Simulation summary

Q: What does DFT (PBE) give for NaSb3O9 (P6/mmm)?
A: The unit-cell edge length a is 7.505 angstrom, the unit-cell parameter c is 3.968 angstrom, the ρ is 4.566 g/cm³, the mean nearest-neighbour (NN) spacing is 2.033 angstrom, the shortest Na–neighbor distance in the first coordination shell is 2.590 angstrom and the longest Na bond length in the first coordination shell is 2.590 angstrom.

Task: estimate the DFT (PBE) result for L21 InAg2Sc.
Answer: unit-cell edge length a 6.802 angstrom, ρ 7.927 g/cm³ and mean nearest-neighbour (NN) spacing 2.945 angstrom
In the lab, it shows a = 6.72 Å (diffraction).

Task: estimate the PBE+U result for FeNiO2F2 (Pc).
Answer: unit-cell edge length a 3.085 angstrom, cell length b 6.628 angstrom, unit-cell parameter c 6.495 angstrom and β (conventional cell) 91.50 deg

Task: estimate the DFT (r2SCAN) result for SnMg2GeO6 (R3).
Answer: unit-cell edge length a 5.113 angstrom, unit-cell parameter c 13.75 angstrom, ρ 5.376 g/cm³ and mean nearest-neighbour (NN) spacing 1.948 angstrom

Task: estimate the PBE+U result for AgNi2V2O8 (P21/c).
Answer: unit-cell edge length a 6.512 angstrom, cell length b 8.440 angstrom, unit-cell parameter c 6.382 angstrom and β (conventional cell) 117.1 deg

Task: estimate the DFT (PBEsol) result for Cd2PbS3 (Cc).
Answer: unit-cell edge length a 7.348 angstrom, cell length b 13.59 angstrom, unit-cell parameter c 6.955 angstrom, ρ 5.382 g/cm³, mean nearest-neighbour (NN) spacing 2.557 angstrom and β (conventional cell) 110.1 deg

Q: What does DFT (PBE) give for zinc-blende GaAs (F-43m) (-3% uniaxial strain along [111])?
A: The unit-cell edge length a is 5.714 angstrom, the ρ is 5.154 g/cm³, the mean nearest-neighbour (NN) spacing is 2.448 angstrom, the shortest As–neighbor distance in the first coordination shell is 2.448 angstrom, the longest As bond length in the first coordination shell is 2.483 angstrom and the average Poisson strain is 0.609 %.
Measurements on unstrained GaAs (sphalerite, F-43m) find a density of 5318 kg/m³. Measurements on unstrained GaAs (zincblende, F-43m) find a = 5.654 Å.

Q: What does DFT-LDA give for monoclinic MnLi2O3 ((001) biaxial strain, ε = -3%)?
A: The unit-cell edge length a is 4.688 angstrom, the cell length b is 8.105 angstrom, the unit-cell parameter c is 4.949 angstrom, the ρ is 4.351 g/cm³, the mean nearest-neighbour (NN) spacing is 1.899 angstrom and the shortest O–neighbor distance in the first coordination shell is 1.862 angstrom.
In the lab, MnLi2O3 (C2/m) shows a = 4.917, b = 8.507, c = 5.012 Å (6 K, neutron powder diffraction, on the paper's own axes). In the lab, unstrained MnLi2O3 (monoclinic, C2/m) shows a density of 3.9 g/cm³.

Q: What does DFT (PBE) give for AuInSn3 (Cc) (-0.5% biaxial strain in the (100) plane)?
A: The unit-cell edge length a is 12.29 angstrom, the cell length b is 6.688 angstrom, the unit-cell parameter c is 6.361 angstrom, the ρ is 8.483 g/cm³, the mean nearest-neighbour (NN) spacing is 2.900 angstrom and the shortest Au–neighbor distance in the first coordination shell is 2.892 angstrom.

Q: What does PBE+D3(BJ) give for gamma-GaSe (R3m) (+1.6% biaxial strain in the (0001) plane)?
A: The unit-cell edge length a is 3.840 angstrom, the unit-cell parameter c is 23.54 angstrom, the ρ is 4.928 g/cm³, the mean nearest-neighbour (NN) spacing is 2.476 angstrom, the shortest Se–neighbor distance in the first coordination shell is 2.499 angstrom and the longest Se bond length in the first coordination shell is 2.500 angstrom.
Experiment gives unstrained GaSe (phase not stated) a density of 5.03 g/cm³ (298 K). Experiment gives unstrained GaSe (γ, R3m) a = 3.747, c = 23.91 Å.

Task: estimate the DFT (PBE) result for MnS (R-3m).
Answer: unit-cell edge length a 3.642 angstrom, unit-cell parameter c 8.819 angstrom, ρ 4.277 g/cm³, mean nearest-neighbour (NN) spacing 2.566 angstrom, shortest Mn–neighbor distance in the first coordination shell 2.566 angstrom and longest Mn bond length in the first coordination shell 2.566 angstrom
In the lab, MnS (α, Fm-3m) shows a density of 4.053 g/cm³ (299 K, synthetic, X-ray lattice constant).

Task: estimate the DFT (PBE) result for Ni6CoMn (P4/mmm) (+3% uniaxial deformation along [001]).
Answer: unit-cell edge length a 3.509 angstrom, unit-cell parameter c 7.326 angstrom, ρ 8.579 g/cm³, mean nearest-neighbour (NN) spacing 2.481 angstrom, shortest Ni–neighbor distance in the first coordination shell 2.481 angstrom and longest Ni bond length in the first coordination shell 2.568 angstrom

Q: What does PBE+D3(BJ) give for Zr2SSe3 (P3m1)?
A: The unit-cell edge length a is 3.714 angstrom, the unit-cell parameter c is 11.92 angstrom, the ρ is 5.265 g/cm³ and the mean nearest-neighbour (NN) spacing is 2.642 angstrom.

Task: estimate the DFT (PBEsol) result for Zn2Cd3MgTe6 (P3m1).
Answer: unit-cell edge length a 4.471 angstrom, unit-cell parameter c 22.16 angstrom, ρ 5.443 g/cm³, mean nearest-neighbour (NN) spacing 2.725 angstrom, shortest Cd–neighbor distance in the first coordination shell 2.782 angstrom and longest Cd bond length in the first coordination shell 2.801 angstrom

Q: What does DFT (r2SCAN) give for SnGeN2 (I-42d) (under 8 GPa)?
A: The unit-cell edge length a is 5.514 angstrom, the unit-cell parameter c is 7.107 angstrom, the ρ is 6.743 g/cm³, the mean nearest-neighbour (NN) spacing is 2.015 angstrom, the shortest Ge–neighbor distance in the first coordination shell is 1.849 angstrom and the longest Ge bond length in the first coordination shell is 1.849 angstrom.

Q: What does DFT (PBEsol) give for Zr3HfS8 (P-4m2) (under 1.5 GPa)?
A: The unit-cell edge length a is 4.341 angstrom, the unit-cell parameter c is 12.52 angstrom, the ρ is 4.987 g/cm³, the mean nearest-neighbour (NN) spacing is 2.526 angstrom, the shortest Hf–neighbor distance in the first coordination shell is 2.521 angstrom and the longest Hf bond length in the first coordination shell is 2.521 angstrom.

Task: estimate the DFT (PBEsol) result for Ge7Si (P3m1) (-1.5% uniaxial strain along [11-20]).
Answer: unit-cell edge length a 3.987 angstrom, unit-cell parameter c 13.11 angstrom, ρ 4.986 g/cm³, mean nearest-neighbour (NN) spacing 2.430 angstrom, shortest Ge–neighbor distance in the first coordination shell 2.416 angstrom and longest Ge bond length in the first coordination shell 2.472 angstrom

Q: What does DFT (PBEsol) give for V2O5 (I4/mmm) (at 4 GPa)?
A: The unit-cell edge length a is 4.915 angstrom, the unit-cell parameter c is 8.575 angstrom, the ρ is 2.916 g/cm³, the mean nearest-neighbour (NN) spacing is 1.761 angstrom, the shortest V–neighbor distance in the first coordination shell is 1.727 angstrom and the longest V bond length in the first coordination shell is 1.787 angstrom.
Experimentally, V2O5 (rhombic, Pmmn) at ambient pressure has a density of 3.357 g/cm³ (291 K).

Q: What does DFT (PBEsol) give for TaNb4VN6 (P4/mmm) (at 10 GPa)?
A: The unit-cell edge length a is 3.040 angstrom, the unit-cell parameter c is 12.90 angstrom, the ρ is 9.574 g/cm³, the mean nearest-neighbour (NN) spacing is 2.106 angstrom, the shortest Nb–neighbor distance in the first coordination shell is 2.088 angstrom and the longest Nb bond length in the first coordination shell is 2.246 angstrom.

Task: estimate the DFT (PBEsol) result for BiCsO3 (Pm-3m).
Answer: unit-cell edge length a 4.342 angstrom, ρ 7.908 g/cm³ and mean nearest-neighbour (NN) spacing 2.351 angstrom

Task: estimate the DFT (r2SCAN) result for W2NbTa (Pmmm).
Answer: unit-cell edge length a 3.223 angstrom, cell length b 4.550 angstrom, unit-cell parameter c 4.586 angstrom, ρ 15.84 g/cm³ and mean nearest-neighbour (NN) spacing 2.788 angstrom

Task: estimate the DFT (PBEsol) result for a two-dimensional crystal of SnGeTe2.
Answer: unit-cell edge length a 4.319 angstrom, cell length b 4.410 angstrom, mean nearest-neighbour (NN) spacing 2.790 angstrom, thickness between the outermost atoms 3.049 angstrom, shortest Te–neighbor distance in the first coordination shell 2.720 angstrom and longest Te bond length in the first coordination shell 3.171 angstrom

Task: estimate the DFT (PBEsol) result for Pt4MgLi (P-6).
Answer: unit-cell edge length a 4.733 angstrom, unit-cell parameter c 4.519 angstrom, ρ 15.37 g/cm³ and mean nearest-neighbour (NN) spacing 2.718 angstrom

Q: What does r²SCAN+D3(BJ) give for alpha-lead(II) oxide (P4/nmm)?
A: The unit-cell edge length a is 3.992 angstrom, the ρ is 9.244 g/cm³ and the mean nearest-neighbour (NN) spacing is 2.322 angstrom.
Experimentally, it has a = 3.976, c = 5.023 Å (tetragonal) and a density of 9.27 g/cm³ (red, tetragonal, high purity, occluded air removed in vacuo).

Task: estimate the DFT (PBE) result for HZO (HfZrO4) (P21) ((100) biaxial strain, ε = +0.8%).
Answer: unit-cell edge length a 5.135 angstrom, cell length b 5.260 angstrom, unit-cell parameter c 5.394 angstrom, ρ 7.717 g/cm³, mean nearest-neighbour (NN) spacing 2.092 angstrom and shortest Hf–neighbor distance in the first coordination shell 2.048 angstrom

Q: What does DFT (PBEsol) give for MgGeSi2N4 (I-4)?
A: The unit-cell edge length a is 4.831 angstrom, the unit-cell parameter c is 7.806 angstrom, the ρ is 3.813 g/cm³ and the mean nearest-neighbour (NN) spacing is 1.870 angstrom.

Q: What does DFT (PBEsol) give for AlSc4N5 (R-3m) ((0001) biaxial strain, ε = -1.2%)?
A: The unit-cell edge length a is 3.071 angstrom, the unit-cell parameter c is 38.09 angstrom, the ρ is 4.433 g/cm³, the mean nearest-neighbour (NN) spacing is 2.171 angstrom, the shortest Sc–neighbor distance in the first coordination shell is 2.200 angstrom and the longest Sc bond length in the first coordination shell is 2.203 angstrom.

Task: estimate the DFT (PBE) result for RuZrSr2O6 (I4/m).
Answer: unit-cell edge length a 5.699 angstrom, unit-cell parameter c 8.164 angstrom, ρ 5.805 g/cm³, mean nearest-neighbour (NN) spacing 2.137 angstrom, shortest Zr–neighbor distance in the first coordination shell 2.082 angstrom and longest Zr bond length in the first coordination shell 2.086 angstrom

Task: estimate the rev-vdW-DF2 result for SnHfS3Se (P3m1) (+1.2% uniaxial deformation along [1-100]).
Answer: unit-cell edge length a 3.715 angstrom, unit-cell parameter c 11.87 angstrom, ρ 5.567 g/cm³, mean nearest-neighbour (NN) spacing 2.591 angstrom, shortest S–neighbor distance in the first coordination shell 2.548 angstrom and longest S bond length in the first coordination shell 2.610 angstrom

Task: estimate the DFT (PBE) result for Al4P3As (P-4m2).
Answer: unit-cell edge length a 3.934 angstrom, unit-cell parameter c 11.11 angstrom, ρ 2.663 g/cm³, mean nearest-neighbour (NN) spacing 2.400 angstrom, shortest As–neighbor distance in the first coordination shell 2.454 angstrom and longest As bond length in the first coordination shell 2.454 angstrom

Task: estimate the DFT-LDA result for KRbH4N2 (Pm) (+1.5% uniaxial deformation along [100]).
Answer: unit-cell edge length a 4.622 angstrom, cell length b 3.669 angstrom, unit-cell parameter c 6.079 angstrom, ρ 2.551 g/cm³, mean nearest-neighbour (NN) spacing 1.469 angstrom and shortest K–neighbor distance in the first coordination shell 2.776 angstrom

Task: estimate the DFT-LDA result for Cr2FeSe4 (C2/m) ((010) biaxial strain, ε = -3%).
Answer: unit-cell edge length a 11.75 angstrom, cell length b 3.339 angstrom, unit-cell parameter c 5.731 angstrom, ρ 7.797 g/cm³, mean nearest-neighbour (NN) spacing 2.313 angstrom and shortest Se–neighbor distance in the first coordination shell 2.290 angstrom
Experimentally, unstrained Cr2FeSe4 (monoclinic, NiAs-related, C2/m) has a density of 5.71 g/cm³ (X-ray).